{"compound": "Cs6OTe2", "space_group": "#164", "method": "r2SCAN", "calculated smallest direct gap [eV]": 2.198}
{"compound": "Na2LaBiSe2S2", "space_group": "#10", "method": "optB88-vdW", "volume [Å³/atom]": 26.7}
{"compound": "CaCu2Si2N", "space_group": "#69", "method": "PET-OMAD-S (machine-learned potential)", "volume [Å³/atom]": 14.5}
{"compound": "CoZrF6", "space_group": "#148", "system": "P = 3 GPa", "method": "SevenNet-0 (machine-learned potential)", "volume [Å³/atom]": 13.1, "measured": "CoZrF6 (Fm-3m) at ambient pressure: volume 15.93 Å³/atom (diffraction)"}
{"compound": "ZnCd2Ge3As6", "space_group": "#5", "method": "HSE06", "density of states within about 0.4 eV of the Fermi level [states/eV per atom]": 0.071, "energy of mixing from ZnGeAs2 and CdGeAs2 in the P-4m2 structure [meV/atom]": 6.829}
{"compound": "Zr2MgIn", "space_group": "#47", "method": "HISS", "transverse speed of sound in a polycrystal [km/s]": 2.761, "elastic Debye temperature [K]": 327.6}
{"compound": "Be3Zn2SeTe4", "space_group": "#160", "system": "-2.25% strain applied along the [11-20] axis", "method": "r2SCANh", "calculated smallest direct gap [eV]": 2.150}
{"compound": "TiTa2C2", "space_group": "#71", "method": "BEEF-vdW", "energy of formation [eV/atom]": -0.66}
{"compound": "ordered Ga0.5Al0.5As0.75Sb0.25", "space_group": "#42", "method": "GFN1-xTB (tight binding)", "bulk modulus [GPa]": 61}
{"compound": "ordered Mg0.5Zn0.5Te", "space_group": "#115", "system": "(001)-plane biaxial strain: -2.25%", "method": "r2SCAN", "remark": "without LO-TO splitting", "top optical phonon [cm-1]": 313}
{"compound": "Cs2SnCl4Br2", "space_group": "I4/mmm", "method": "HSE06", "volume [Å³/atom]": 35.3}
{"compound": "ordered Ba2Sn0.5Si0.5O4", "space_group": "#6", "method": "MACE-MPA-0 (machine-learned potential)", "highest zone-centre vibration of the computed cell [cm⁻¹]": 814.1}